Simulation summary

LDA (VWN) predicts that an isolated sheet of chromium(III) chloride has a magnetic moment of 0.75 μB/atom.
PBE+U predicts that SrCrB3O7 (space group Cmme) has a magnetic moment of 0.25 μB/atom.
PBE gives monoclinic VTaO4 (space group P21, no. 4) a magnetic moment of 0.33 μB/atom.
PBE+D3(BJ) gives trigonal NbMo2ReS8 (space group P3m1, no. 156) (remark: doubtful) a magnetic moment of 0.04 μB/atom.
PBEsol gives spinel MgNi2O4 (in the ferromagnetic phase) a magnetic moment of 0.29 μB/atom.
r2SCAN gives CoAu2O4 (space group Pnma) a magnetic moment of 0.43 μB/atom.
PBEsol predicts that an isolated sheet of MnP2GeS6 (using the MnP2GeSe6 cell parameters) has a magnetic moment of 0.50 μB/atom.
optB88-vdW predicts that tetragonal FePtNi6 (space group P4/mmm, no. 123) has a magnetic moment of 0.85 μB/atom.
PBE gives hexagonal barium manganite (space group P63cm, no. 185) (ε_[0001] = +0.5%, uniaxial) a magnetic moment of 0.60 μB/atom.
HSE03 gives LaVO3 (space group Pm-3m) (remark: doubtful) a magnetic moment of 0.40 μB/atom.
PBEsol predicts that cubic MnZn (space group Pm-3m, no. 221) (biaxially strained by +2% in the (110) plane, cell otherwise fixed) has a magnetic moment of 1.43 μB/atom.
r2SCAN predicts that rhombohedral BiFeO3 (space group R3c) (at 1.5 GPa) has a magnetic moment of 0.00 μB/atom. As measured, BiFeO3 (perovskite) has a saturation moment per atom of 0.01 μB (in a saturating field, 5 K, weak ferromagnetism of canted antiferromagnet, epitaxial film, SQUID magnetometry).
PBEsol predicts that orthorhombic Co4Pd (space group Immm, no. 71) has a magnetic moment of 1.44 μB/atom.
PBEsol gives Ni4Zn (space group R-3m) (remark: doubtful) a magnetic moment of 0.33 μB/atom.
WC gives an isolated sheet of manganese(II) chloride a magnetic moment of 1.67 μB/atom.
SCAN gives MnBiS2Cl (space group C2/m) (+2% biaxial strain in the (001) plane) a magnetic moment of 1.00 μB/atom.
LDA (VWN) gives cubic ThFe2 (space group Fd-3m, no. 227) (pressure: 6 GPa) a magnetic moment of 0.98 μB/atom.
PBEsol gives CoNiCu (space group I4mm) (-1% biaxial strain in the (100) plane) a magnetic moment of 0.72 μB/atom.
PBE gives cubic Ba2NbRuO6 (space group Fm-3m, no. 225) a magnetic moment of 0.10 μB/atom.
TPSS gives cubic triiron silicide (space group Fm-3m, no. 225) a magnetic moment of 1.23 μB/atom. In the lab, it shows a saturation moment per atom of 1.2 μB (DO3, extrapolated to 0 K).
rev-vdW-DF2 gives CrSSe (space group P3m1) a magnetic moment of 0.70 μB/atom.
PBE gives rhombohedral PdFe (space group R-3m, no. 166) (using the NiFe cell parameters) a magnetic moment of 1.52 μB/atom. Measurements on unstrained Fe0.5Pd0.5 (alloy, Fm-3m) find a saturation moment per atom of 1.586 μB.
PBE+U gives monoclinic Sc2BiFeO6 (space group Cm, no. 8) (biaxially strained by +2% in the (001) plane, cell otherwise fixed) a magnetic moment of 0.50 μB/atom.
PBE+D3(BJ) gives β-titanium tribromide ((0001) in-plane biaxial strain of +3.6%) a magnetic moment of 0.06 μB/atom.